Calculated properties

crystal	symmetry	case	theory	average volume per atom [Å^3/atom]	measured
C11b TaNi$_2$	-	-	rev-vdW-DF2	13.0	volume 13.11 Å³/atom (diffraction)
Sc2GaN3	I4/mmm	-	r²SCAN	10.9	-
CuAu-ordered InGaP$_2$	P-4m2	(001)-plane biaxial strain: -2%	AM05	22.2	-
SbAlN$_2$	R-3m	-	BLYP	12.8	-
GaAlBAs$_3$	P3m1	(11-20)-plane biaxial strain: +1%	PBEsol	20.0	-
L12 ZrIr3	Pm-3m	+3% biaxial strain in the (001) plane	r²SCAN	16.0	unstrained ZrIr3 (Pm-3m): volume 15.33 Å³/atom (diffraction)
CdIn	Fd-3m	-	optB88-vdW	25.7	-
SrAg2Sn2	I4/mmm	-	rev-vdW-DF2	26.6	volume 25.58 Å³/atom (diffraction)